Computed values

At the SCAN level, monoclinic In3PAsSb in Cm (remark: doubtful: it includes the strain energy of another functional's geometry) shows an energy of formation of -0.3 eV per atom.
At the LAK level, Y2Sc5N7 in R-3m (remark: doubtful: it includes the strain energy of another functional's geometry) shows an energy of formation of -2.0 eV per atom.
According to DFT (PBE), orthorhombic Li2GeO3 in Cmc21 (remark: doubtful: it includes the strain energy of another functional's geometry) has an energy of formation of -1.9 eV per atom.
At the DFT (PBE) level, PdZnAl in F-43m (remark: doubtful: it includes the strain energy of another functional's geometry) shows an energy of formation of -0.4 eV per atom.
According to r2SCAN meta-GGA, rhombohedral ordered ZnSe0.2Te0.8 in R3m has an energy of formation of -0.6 eV per atom.
At the DFT (PBE) level, monoclinic TiSiC2 in Cm shows an energy of formation of -0.1 eV per atom.
Experiment gives Si3N4 (P63/m) a formation enthalpy of -828 kJ/mol (powder, 298.15 K, fluorine combustion calorimetry). According to DFT (PBE), beta-Si3N4 (remark: doubtful) has an energy of formation of -1.1 eV per atom.
At the PBE+D3(BJ) level, monoclinic SnGeSi6O16 in C2 (remark: doubtful: it includes the strain energy of another functional's geometry) shows an energy of formation of -2.4 eV per atom.
According to PBEsol+D3, triclinic Ga6AsP3Sb2 in P1 has an energy of formation of -0.3 eV per atom.
At the PBE+D4 level, a sheet of BiTeI in P3m1 (1 layer) shows an energy of formation of -0.4 eV per atom.
At the r2SCAN+D3(BJ) level, trigonal ZrHf2Se3Te3 in P3m1 shows an energy of formation of -1.3 eV per atom.
According to PET-OMAD-S+D3(BJ) (machine-learned potential), monoclinic Sc3BiSeTe5 in Cm has an energy of formation of -0.9 eV per atom.
According to DFT (PBE), Bi5Sb3Te3Se3 in Cm has an energy of formation of -0.2 eV per atom.
According to DFT (PBE), L11 CuPt has an energy of formation of -0.2 eV per atom.
At the DFT (PBEsol) level, tetragonal Cu3Co3Fe2 in P4mm shows an energy of formation of 0.1 eV per atom.
In experiments on HfTiO4 (orthorhombic alpha-PbO2 type, disordered, Pbcn), the formation enthalpy is -2034 kJ/mol (powder, 298 K, oxide-melt solution calorimetry with tabulated oxide enthalpies). At the DFT (PBE) level, HfTiO4 in P2/c shows an energy of formation of -3.2 eV per atom.
At the DFT-LDA level, cubic ReLiSrBaO6 in F-43m shows an energy of formation of -2.9 eV per atom.
At the DFT-LDA level, LaTaO4 in P2/c (remark: doubtful: it includes the strain energy of another functional's geometry) shows an energy of formation of -3.6 eV per atom.
At the r2SCAN meta-GGA level, PtMn in P4/mmm (remark: not the ground state; doubtful: two programs disagree under PBEsol) shows an energy of formation of -0.7 eV per atom.
According to r2SCAN meta-GGA, rhombohedral AlInSe3 in R32 (remark: doubtful: it includes the strain energy of another functional's geometry) has an energy of formation of -0.8 eV per atom.
At the PET-MAD-S 1.6 (machine-learned potential) level, trigonal PtSTe in P3m1 (remark: doubtful: it relaxed to a cell whose proportions differ from the given one's by over 8%) shows an energy of formation of -0.4 eV per atom.
According to WC, a 2D slab of trigonal Si3H in P-3m1 (1 layer) (remark: doubtful: it includes the strain energy of another functional's geometry) has an energy of formation of 0.0 eV per atom.
At the DFT (PBE) level, TaNbC in P3m1 shows an energy of formation of -0.6 eV per atom.
According to r2SCAN meta-GGA, Na3SbS4 in I-43m has an energy of formation of -1.0 eV per atom.